NiCO3 (#167) by DFT-PBEsol → lattice constant a 4.575 Å, cell parameter along the c axis 14.48 Å; vs experiment: a = 4.598, c = 14.723 Å (calcite type, 299 K, X-ray diffraction)
YGaAl2O6 (R32) by DFT-PBE → lattice constant a 5.167 Å, cell parameter along the c axis 27.56 Å, density 4.825 g/cm³, ⟨d_NN⟩ 1.957 Å, mean nearest-neighbour (NN) distance of yttrium for a coordination number of 6 2.205 Å
Bi3SbSe3Te3 (Cm) by DFT-PBEsol → lattice constant a 19.85 Å, cell parameter along the b axis 4.223 Å, cell parameter along the c axis 7.309 Å, density 7.489 g/cm³, ⟨d_NN⟩ 2.931 Å, cell angle beta (conventional cell) 97.85 deg
ordered GaTe0.5Se0.25S0.25, germanium substituting for gallium (next to 1 Ga, 1 S and 2 Te) in a sheet, Ge doping level: 25% by DFT-PBEsol → lattice constant a 3.842 Å, cell parameter along the b axis 6.838 Å, distance between the outermost atomic planes 5.219 Å, average bond length at the dopant site (4 nearest neighbors) 2.601 Å, relative change in area per atom 1.932 %
Y3Pd4 (R-3), Ni substituting for Pd (site 2 of 3), 1 in 16 by DFT (r2SCAN) → lattice constant a 13.21 Å, cell parameter along the c axis 5.700 Å, average bond length at the dopant site (8 nearest neighbors) 2.883 Å, relative change in volume per atom -0.568 %
monoclinic KO3Cl (P21/m) by DFT (r2SCAN) → lattice constant a 4.636 Å, cell parameter along the b axis 5.561 Å, cell parameter along the c axis 6.875 Å, density 2.413 g/cm³, ⟨d_NN⟩ 1.748 Å, cell angle beta (conventional cell) 107.8 deg; vs experiment: a = 4.657, b = 5.591, c = 7.099 Å (single crystal, single-crystal X-ray diffraction, on the paper's own axes), density = 2.32 g/cm³ (monoclinic)
ordered Hf0.5Zr0.5S2 (#12) by r2SCAN+D3(BJ) → lattice constant a 13.29 Å, cell parameter along the b axis 3.645 Å, cell parameter along the c axis 12.62 Å, density 4.909 g/cm³, ⟨d_NN⟩ 2.542 Å, cell angle beta (conventional cell) 118.3 deg
Sb3GaSe4Te2 (#8) by PBE+D3(BJ) → lattice constant a 19.06 Å, cell parameter along the b axis 4.031 Å, cell parameter along the c axis 6.975 Å, density 6.276 g/cm³, ⟨d_NN⟩ 2.791 Å, cell angle beta (conventional cell) 96.63 deg
tetragonal BaO2 (I4/mmm) by DFT (r2SCAN) → lattice constant a 3.809 Å, cell parameter along the c axis 6.858 Å; vs experiment: a = 3.806, c = 6.841 Å (C11)
ordered In0.5Al0.5P0.5Sb0.5 (#156) by DFT-PBE → lattice constant a 4.248 Å, cell parameter along the c axis 7.119 Å, density 4.396 g/cm³, ⟨d_NN⟩ 2.581 Å, mean nearest-neighbour (NN) distance of antimony for a coordination number of 4 2.729 Å
Na (#229) by DFT-PBE → lattice constant a 4.179 Å, density 1.046 g/cm³, ⟨d_NN⟩ 3.620 Å, mean nearest-neighbour (NN) distance of sodium for a coordination number of 8 3.620 Å; vs experiment: a = 4.282 Å (bcc, 293 K), density = 0.97 g/cm³ (β, bcc, 293 K)
SbNbCl8 (#3) by PBE+D3(BJ) → lattice constant a 6.211 Å, cell parameter along the b axis 7.420 Å, cell parameter along the c axis 6.513 Å, density 2.931 g/cm³, ⟨d_NN⟩ 2.369 Å, mean nearest-neighbour (NN) distance of antimony for a coordination number of 6 2.701 Å